DFT results

Cs2PtC2 [P-3m1, no. 164], -1.5% (10-10) biaxial strain
functional: DFT-r2SCAN
mean atomic volume: 28.9 Å³ per atom
experiment: unstrained Cs2PtC2 (P-3m1): volume = 28.71 Å³/atom (diffraction)

NaSi2 [P4_132, no. 213]
functional: DFT-r2SCAN
mean atomic volume: 21.5 Å³ per atom

CdZnS2 [P3m1], -1.2% biaxial strain in the (0001) plane
functional: PET-OMat-S+D3(BJ) (machine-learned potential)
mean atomic volume: 21.9 Å³ per atom

CsSr2AsCl2 [P-6m2]
functional: MACE-MPA-0 (machine-learned potential)
mean atomic volume: 35.4 Å³ per atom

Pb2ZrTiO6 [Pmm2, no. 25], uniaxial strain ∥ [001]: +1%
functional: DFT-PBE
mean atomic volume: 14.4 Å³ per atom

PtPd2NiSi4 [Pm, no. 6]
functional: MACE-MPA-0 (machine-learned potential)
mean atomic volume: 14.2 Å³ per atom

InGa3Al2N6 [P3m1, no. 156]
functional: PET-OMAD-S (machine-learned potential)
mean atomic volume: 11.7 Å³ per atom

TiV2MoN4 [P-3m1, no. 164], P-3m1-ordered, unlike-pair fraction 18%
functional: SevenNet-l3i5 (machine-learned potential)
mean atomic volume: 9.5 Å³ per atom

Na4PNF2 [P3m1, no. 156], at 3 GPa
functional: DFT (LDA)
mean atomic volume: 13.9 Å³ per atom

SrZrO3 [P4mm, no. 99], at 9 GPa
functional: DFT-PBE
mean atomic volume: 13.8 Å³ per atom
experiment: SrZrO3 (Pnma) at ambient pressure: volume = 13.79 Å³/atom (diffraction)

Te2Ta2S9 [Fdd2, no. 43]
functional: MACE-MPA-0+D3(BJ) (machine-learned potential)
mean atomic volume: 23.1 Å³ per atom

ordered CaSe0.5Te0.5 [R-3m, no. 166]
functional: DFT-PBE
mean atomic volume: 29.5 Å³ per atom

orthorhombic InS
functional: SevenNet-0 (machine-learned potential)
remark: doubtful: it relaxed to a cell whose proportions differ from the given one's by over 8%
mean atomic volume: 25.9 Å³ per atom
experiment: volume = 23.29 Å³/atom (diffraction)

Cs6OI4 [R-3c, no. 167]
functional: DFT-PBEsol
mean atomic volume: 48.1 Å³ per atom

Zr2Ti2CN3 [R-3m], -0.75% biaxial strain in the (0001) plane
functional: DFT-r2SCAN
mean atomic volume: 10.9 Å³ per atom

ordered Cd0.5Hg0.5Te [P3m1, no. 156]
functional: PET-OMAD-S (machine-learned potential)
mean atomic volume: 34.4 Å³ per atom

Ba2ZrTiO6 [Pmm2, no. 25], +2% (001) biaxial strain
functional: DFT-PBE
mean atomic volume: 14.6 Å³ per atom

Ga5BN4As2 [P3m1, no. 156]
functional: DFT-PBEsol
mean atomic volume: 13.4 Å³ per atom

Zr2GeSiO8 [I-4, no. 82]
functional: rigid-ion Morse (force field)
mean atomic volume: 10.2 Å³ per atom

Hf5TaC4 [P-3m1, no. 164]
functional: MACE-MPA-0 (machine-learned potential)
mean atomic volume: 14.8 Å³ per atom

GaAlO3 [R3m, no. 160]
functional: DFT-PBEsol
mean atomic volume: 9.7 Å³ per atom

β-MoSi2 [P6222]
functional: PET-OMat-S (machine-learned potential)
mean atomic volume: 13.5 Å³ per atom
experiment: MoSi2 (I4/mmm): volume = 13.42 Å³/atom (diffraction)

ordered In0.5Ga0.5P [Cm, no. 8]
functional: PET-OMAD-S (machine-learned potential)
mean atomic volume: 22.6 Å³ per atom

In2AlAs3 [I-4m2, no. 119]
functional: DFT-r2SCAN
mean atomic volume: 26.5 Å³ per atom